First-principles data

r2SCAN+rVV10 predicts that Y2Mg3In3 (Pmmm) has a formation energy per atom of -0.43 eV atom⁻¹. r2SCAN+rVV10 gives LaGaBi2 (P6/mmm) a formation energy per atom of -0.69 eV atom⁻¹. HSEsol predicts that ZnCa2O3 (C2/c, No. 15) has a formation energy per atom of -2.50 eV atom⁻¹. r2SCAN predicts that ilmenite-type ZnTiO3 (R-3) has a formation energy per atom of -2.65 eV atom⁻¹. As measured, it has a formation enthalpy of -309.1 kcal/mol (298 K). r2SCAN predicts that tetragonal Ruddlesden-Popper Sr3Hf2O7 (I4/mmm) has a formation energy per atom of -3.51 eV atom⁻¹. r2SCAN predicts that ZrHf3N4 (P-6m2, No. 187) has a formation energy per atom of -1.94 eV atom⁻¹. r2SCAN predicts that rocksaline MoMgN2 has a formation energy per atom of -1.07 eV atom⁻¹. r2SCAN gives Pt16MoY15P16 (Fmm2, No. 42) a formation energy per atom of -1.43 eV atom⁻¹. r2SCAN gives SnK2Br6 (P21/c, No. 14) a formation energy per atom of -1.37 eV atom⁻¹. Measurements on SnK2Br6 (P21/c) find a formation enthalpy of -1214 kJ/mol (at 298 K, by solution calorimetry). r2SCAN gives Cu2SBr (I-42d, No. 122) a formation energy per atom of -0.35 eV atom⁻¹. r2SCAN gives Mg2BiO4 (Fd-3m, No. 227) a formation energy per atom of -2.13 eV atom⁻¹. r2SCAN gives Zr8O2N (P-3m1, No. 164) a formation energy per atom of -1.39 eV atom⁻¹. r2SCAN gives PtNiCa2P2 (Pmc21, No. 26) a formation energy per atom of -1.15 eV atom⁻¹. r2SCAN gives Sc2CSb (P63/mmc, No. 194) a formation energy per atom of -0.87 eV atom⁻¹. r2SCAN predicts that K2Cd(SeO4)2·2H2O (P-1, No. 2) has a formation energy per atom of -1.24 eV atom⁻¹. HSE06+D3 predicts that N8H32GeTe3Br24 (Pm-3m, No. 221) has a formation energy per atom of -0.56 eV atom⁻¹.